HgC3NH4Cl2 (P-1): theory against experiment

### Volume
| source | value | notes |
|---|---|---|
| expt. | 13.95 Å³/atom | 100 K, diffraction |
| rVV10 | 13.82 Å³/atom | calculated |
| HSE06+D3(BJ) | 13.89 Å³/atom | calculated |
| PET-MAD-S 1.6+D3(BJ) (machine-learned potential) | 13.8 Å³/atom | calculated |
| r²SCAN+D3(BJ) | 13.74 Å³/atom | calculated |
| r²SCAN+rVV10 | 13.54 Å³/atom | calculated |
| r²SCAN+D4 | 13.87 Å³/atom | calculated |